Simulation summary

| Formula | Symmetry | System | Theory | Remark | Result | experiment |
|---|---|---|---|---|---|---|
| Cu2OSe | P-4m2 | [100]–[001] shear strain: +6.75% | MACE-MPA-0 (machine-learned potential) | - | strain energy 0.726 meV per atom; σ_shear 0.221 GPa | - |
| rock salt SeSr | - | under uniaxial strain of -1.2% in the [001] direction | SevenNet-0 (machine-learned potential) | - | average volume per atom 31 Å³/atom | unstrained SeSr (Fm-3m): volume = 30.23 Å³/atom (diffraction) |
| IrRu | Pm-3m | - | DFT-PBE | - | average volume per atom 15 Å³/atom | - |
| HfZrN2 | P-6m2 | - | DFT-PBEsol | doubtful | mean Fermi speed 4.778 10⁵ m/s | - |
| GeO16SiZr6 | C2 | - | DFT-PBEsol | - | harmonic average of the effective mass of holes over crystal directions 2.056 mₑ | - |
| Cd5ZnSSe5 | Pm | - | SevenNet-l3i5 (machine-learned potential) | without LO-TO splitting | highest phonon wavenumber at q = 0 (without LO–TO splitting) 248 cm^-1 | - |
| MnP-type NiSi | - | under uniaxial strain of +1% in the [001] direction | DFT-PBEsol | - | density of states N(E) averaged over approximately EF ± 0.2 eV 0.301 states/eV per atom | - |
| β-Sn3N4 | P63/m | - | DFT-PBE | doubtful: it includes the strain energy of another functional's geometry | enthalpy of formation 0.3 eV/atom | - |
| BFe | Pnma | under uniaxial strain of -1.5% in the [100] direction | CHGNet 0.3.0 (machine-learned potential) | - | average volume per atom 8 Å³/atom | unstrained BFe (Pnma): volume = 8.23 Å³/atom (300 K, diffraction) |
| LuYO3 | P63/mmc | - | DFT-PBE | - | average volume per atom 15 Å³/atom | - |
| Ag2Pb | Fm-3m | - | DFT (LDA) | - | calculated band gap 0.0 eV | - |
| BaCaO6Zr2 | Pmm2 | - | rigid-ion Morse (force field) | - | minimum optical phonon frequency ω_min at the Γ point (imaginary modes negative) -104.1 cm^-1 | - |
| AlCoCu2 | P-3m1 | under uniaxial strain of -0.75% in the [0001] direction | DFT-PBE | - | magnetization M 0.0 μB/atom | - |
| AlGaIn2O6 | R3 | under uniaxial strain of +2% in the [0001] direction | GW (G0W0@PBEsol) | - | calculated band gap 3.8 eV | - |
| Si8GeCSn6 | Cm | +0.8% uniaxial strain along [001] | DFT-PBE | - | average volume per atom 24 Å³/atom | - |
| Al2FeLa3O9 | P4/mmm | ε_biax = +2.4% in the (001) plane | DFT-PBEsol | - | average volume per atom 11 Å³/atom | - |
| CdBrI | - | sheet, -0.8% biaxial strain in its plane | DFT-PBEsol | without LO-TO splitting | highest phonon wavenumber at q = 0 (without LO–TO splitting) 166 cm^-1 | - |
| EuHfKMoO6 | F-43m | - | PET-OMat-S (machine-learned potential) | without LO-TO splitting | highest phonon wavenumber at q = 0 (without LO–TO splitting) 728 cm^-1 | - |
| GaSi3 | Fm-3m | - | DFT-r2SCAN | - | average volume per atom 15 Å³/atom | - |
| CdTe | - | under uniaxial strain of +0.5% in the [111] direction | PET-OMAD-S+D3(BJ) (machine-learned potential) | - | average volume per atom 33 Å³/atom | unstrained CdTe (F-43m): volume = 34.01 Å³/atom (diffraction) |
| Al4Ni3Pt | Pm | under uniaxial strain of +1% in the [010] direction | DFT-PBEsol | - | average volume per atom 13 Å³/atom | - |
| Al9Co2K | P6/mmm | - | DFT (LDA) | - | minimum optical phonon frequency ω_min at the Γ point (imaginary modes negative) 82.00 cm^-1 | - |
| KLiN2Sn | P-4m2 | - | WC | - | calculated band gap 0.5 eV | - |
| MoVSe4 | P-6m2 | - | rev-vdW-DF2 | - | magnetization M 0.1 μB/atom | - |